We ran GAM on Ge1 Hf1 O8 Si2 (Cmm2, #35) (remark: doubtful: it includes the strain energy of another functional's geometry) and found that its E_form is -2.14 eV atom⁻¹.
When rhombohedral Al4C3 (+1% uniaxial deformation along [11-20]) is calculated with DFT-r2SCAN, the elastic strain energy is 1.041 meV per atom and the uniaxial stress σ (positive in tension) is 2.955 GPa.
When Na2 Pb1 S2 (P-3m1, #164) is calculated with WC, the electron effective mass m* is 0.31 m_0.
We ran DFT-HSE06 on ZrNiCu (I4mm) and found that its lowest zone-centre optic mode frequency (negative when imaginary) is 151.3 cm-1.
Experimentally, unstrained Bi2O3 (P-421c) has a volume of 16.91 Å³/atom (diffraction). We ran DFT-HSE06 on HP-Bi2O3 (P31c, #159) (under biaxial strain of +1.6% in the (0001) plane) and found that its volume per atom is 16.8 Å³ per atom.
When Ge3Si2C (I-4m2) is calculated with MVS, the DOS within ~0.2 eV of E_F is 0.014 states/eV per atom.
When Cd1 Hg2 Se2 Te1 (Cmc21, #36) is calculated with PET-OMAD-S+D3(BJ) (machine-learned potential), the lowest zone-centre optic mode frequency (negative when imaginary) is 14.86 cm-1.
We ran DFT-PBEsol on B2 Se1 Te1 Zr4 (P-6m2, #187) (cell parameters taken from Zr4C2TeSe) and found that its phonon contribution to the basal-plane electrical resistivity at room temperature is 31.86 uOhm cm, its c-axis ρ_e-ph at room temperature is 54.44 uOhm cm, its total EPC strength λ is 0.535 and its electronic MFP λ_e (T = 300 K) is 4.272 nm.
We ran rVV10 on Mg2Al2S2Se3 (P-3m1) and found that its lowest zone-centre optic mode frequency (negative when imaginary) is 38.61 cm-1.
We ran DFT-HSE06 on Cs2 S3 Te1 Y2 (P3m1, #156) (under biaxial strain of -3% in the (0001) plane) and found that its calculated smallest direct gap is 2.009 eV.
When Ca1 Ni4 O8 (R-3m, #166) (+1.5% (0001) biaxial strain, out-of-plane dimension fixed) is calculated with PBEsol+DMFT, the largest local d moment surviving at long times in the paramagnet is 1.783 μB and the largest instantaneous d-electron local moment is 1.849 μB.
When Cl6 Cu3 K1 Rb2 (C2/m, #12) is calculated with DFT-PBEsol, the Hill-averaged shear modulus G_H is 1.30 GPa, the Young's modulus E in the Hill approximation is 3.74 GPa, the max. Γ phonon freq. (computed cell) is 426.5 cm-1, the mixing energy relative to KCuCl2 and RbCuCl2 in the R-3m structure is 0.385 meV per atom, the ν_H is 0.439 and the aggregate compressional wave velocity V_P is 2.320 km/s.
When Ag1 Pd3 (Cmmm, #65) is calculated with r2SCAN+D3(BJ)-ATM, the calculated band gap is 0.00 eV.
We ran DFT-HSE06 on Br1 H1 O1 Rb2 (P21/m, #11) (-0.5% uniaxial deformation along [001]) and found that its calculated smallest direct gap is 5.008 eV.
We ran DFT-r2SCAN on Li1 Mg2 (C2/c, #15) and found that its E_form is -0.03 eV atom⁻¹.
We ran DFT-r2SCAN on orthorhombic perovskite YInO3 (under biaxial strain of +0.8% in the (010) plane) and found that its lowest zone-centre optic mode frequency (negative when imaginary) is 16.29 cm-1, its average high-frequency dielectric constant is 4.240 and its mean long-wavelength refractive index is 2.059.
When Ag2 Al1 Y1 (P63/mmc, #194) (cell parameters taken from YPd2Al) is calculated with vdW-DF, the calculated band gap is 0.00 eV.
When Mg2CaBN3 (P63/mmc) is calculated with DFT-r2SCAN, the volume per atom is 14.3 Å³ per atom.
When Ti4GaC2As (P-6m2) is calculated with SOGGA, the E_form is -0.90 eV atom⁻¹.
We ran r2SCAN+D3(BJ) on Al2 As1 Ga1 P2 (I-4m2, #119) and found that its volume per atom is 21.1 Å³ per atom.
When Mn2CuGe (P4/mmm) is calculated with DFT (LDA), the volume per atom is 11.7 Å³ per atom.
When As1 B4 N2 P1 (P3m1, #156) (strained +0.75% in shear between [11-20] and [0001]) is calculated with DFT-r2SCAN, the mean NN distance is 1.710 Å, the distance from arsenic to the closest atom in its first coordination shell is 1.914 Å and the d_max from As to its first coordination shell is 2.062 Å.
When C2 Ca3 Se1 Si1 (Cmmm, #65) is calculated with TM, the volume per atom is 24.8 Å³ per atom.
We ran DFT-r2SCAN on Mg2 Si1 (Fm-3m, #225) (-1.2% uniaxial deformation along [001]) and found that its lowest zone-centre optic mode frequency (negative when imaginary) is 263.2 cm-1.
We ran SevenNet-0 (machine-learned potential) on Na2 O6 Se1 Si1 (R3, #146) and found that its lowest zone-centre optic mode frequency (negative when imaginary) is 175.7 cm-1.
When orthorhombic LaInO3 (Pnma, #62) is calculated with MACE-MPA-0 (machine-learned potential), the E_form is -2.68 eV atom⁻¹.
When Fe7Al2 (P-3m1) (+3.6% biaxial strain in the (0001) plane) is calculated with MACE-MPA-0 (machine-learned potential), the elastic strain energy is 34.21 meV per atom and the ⟨σ_∥⟩ (tension positive) is 11.96 GPa.
We ran DFT-r2SCAN on Cd1 Na2 S4 Sn1 (I-4, #82) and found that its volume per atom is 26.7 Å³ per atom.
When YAu4Sn (P6/mmm) is calculated with DFT-PBEsol, the DOS within ~0.2 eV of E_F is 0.439 states/eV per atom, the Hill-averaged shear modulus G_H is 16.31 GPa, the Young's modulus E in the Hill approximation is 46.61 GPa, the stiffness matrix element C11 is 162.3 GPa, the stiffness matrix element C12 is 136.5 GPa and the stiffness matrix element C13 is 75.06 GPa.
We ran DFT-HSE06 on NiCuAg3 (Cm) (remark: without LO-TO splitting) and found that its top zone-centre optical mode is 187 cm-1.
We ran r2SCAN+D3(BJ) on In1 Sb1 Te6 Y2 (Cm, #8) and found that its mean distance d_avg of the 6 nearest atoms from the Y site is 3.075 Å.
When Ga1 Ge1 P1 (P3m1, #156) (strained +4.5% in shear between [0001] and [11-20]) is calculated with DFT-HSE06, the lowest zone-centre optic mode frequency (negative when imaginary) is 65.80 cm-1.